DFT results

Q: What does PBE give for WO3 (space group P4/nmm)?
A: The a is 5.366 Å, the unit-cell edge length c is 3.984 Å, the mass per unit volume is 6.712 g/cm³ and the mean nearest-neighbor separation is 1.841 Å.
When it is measured, a = 5.303, c = 3.935 Å (diffraction). When WO3 (monoclinic, P21/c) is measured, the density is 7.2 g/cm³.

Task: estimate the PET-OMat-S+D3(BJ) (machine-learned potential) result for PbFCl-type BaFBr.
Answer: atomic volume 25.6 Å³ per atom
Experiment gives it a volume of 25.20 Å³/atom (diffraction).

Q: What does r2SCAN give for MgZn3O4 (space group Cm) (+2.4% biaxial strain in the (100) plane, other dimensions held)?
A: The E_strain is 13.32 meV atom⁻¹ and the direction-averaged in-plane stress σip (positive for tension) is 7.176 GPa.

Q: What does r2SCAN give for niggliite (PtSn) (+2% uniaxial strain along [11-20]) (remark: doubtful: it includes the strain energy of another functional's geometry)?
A: The E_strain is 3.943 meV atom⁻¹.

Q: What does PBEsol give for Ba3CdF8 (space group Pm-3m)?
A: The mh* (harmonic average over directions) is 3.341 m0.

Q: What does PBE+D3(BJ) give for wurtzite AlN (space group P63mc, #186) (+2.4% biaxial strain in the (11-20) plane) (remark: without LO-TO splitting)?
A: The highest optical phonon frequency at Γ is 691 cm^-1.
Measurements on AlN (F-43m) find a highest zone-centre phonon of 646 cm⁻¹ (film, infrared spectroscopic ellipsometry).

Q: What does PBEsol give for trigonal Cd2STe (space group P3m1, #156) (+1.5% biaxial strain in the (0001) plane, other dimensions held)?
A: The E_strain is 3.859 meV atom⁻¹ and the direction-averaged in-plane stress σip (positive for tension) is 1.541 GPa.

Q: What does rigid-ion Morse (force field) give for monoclinic SnGe2O6 (space group C2, #5)?
A: The atomic volume is 18.1 Å³ per atom.